When monoclinic CuV$_2$Se$_4$ [C2/m, monoclinic] is calculated with LDA, the D(E) averaged from about 0.2 eV below to about 0.2 eV above E$_F$ is 0.757 states/eV per atom.

When tetragonal Ru$_2$PtAl$_3$ [P4/mmm, tetragonal] (at 10 GPa) is calculated with HSE06, the calculated E$_{gap}$ is 0.00 eV.

We ran OFR2 on hexagonal VAu$_2$ [P6/mmm, hexagonal] (remark: not the ground state; doubtful) and found that its volume per atom is 15.9 A^3/atom. When VAu2 (Cmcm) is measured, the volume is 15.93 Å³/atom (diffraction).

When tetragonal cobalt(II) telluride [I4/m, tetragonal] is calculated with SevenNet-l3i5 (machine-learned potential), the elastic modulus C$_{11}$ is 114.6 GPa, the elastic modulus C$_{12}$ is 79.62 GPa, the elastic modulus C$_{13}$ is 57.32 GPa, the elastic modulus C$_{33}$ is 169.5 GPa and the elastic modulus C$_{44}$ is 40.83 GPa.

When monoclinic NiAg$_5$In$_4$ [C2/m, monoclinic] (+2.4% biaxial strain in the (001) plane) is calculated with r²SCAN+SOC, the D(E) averaged from about 0.2 eV below to about 0.2 eV above E$_F$ is 0.424 states/eV per atom.

When orthorhombic Zr$_3$Pd$_3$Al$_2$Ga [Amm2, orthorhombic] (Amm2 order with 33% unlike pairs) is calculated with SCAN, the D(E) averaged from about 0.4 eV below to about 0.4 eV above E$_F$ is 0.430 states/eV per atom.

When monoclinic Ca$_2$Co$_2$N$_3$ [C2/m, monoclinic] is calculated with HSE06, the calculated E$_{gap}$ is 0.00 eV.

When monoclinic Al$_2$Si$_2$S$_5$O [Cm, monoclinic] is calculated with HSE06, the unit-cell parameter a is 5.702 Å, the cell parameter along the b axis is 9.992 Å, the unit cell dimension c is 6.175 Å, the density is 2.718 g/cm^3, the average nearest-neighbour interatomic distance is 2.018 Å and the angle between the a and c axes of the conventional cell is 95.81 deg.

We ran HSE12s+SOC on 211 MAX phase Ta$_2$AlC (at 15 GPa) and found that its D(E) averaged from about 0.2 eV below to about 0.2 eV above E$_F$ is 0.273 states/eV per atom.

We ran PBEsol on orthorhombic Mn$_3$Al$_2$B$_2$ [Cmmm, orthorhombic] (spins ferromagnetic) and found that its ΔH$_f$ is -0.45 eV per atom.

We ran r²SCAN+D3(BJ) on hexagonal Pd$_2$Sn$_3$ [P6$_3$/mmc, hexagonal] and found that its ΔH$_f$ is -0.42 eV per atom.

We ran OFR2 on monoclinic NbPtS$_2$Se$_2$ [Pm, monoclinic] (remark: doubtful: it includes the strain energy of another functional's geometry) and found that its ΔH$_f$ is -0.65 eV per atom.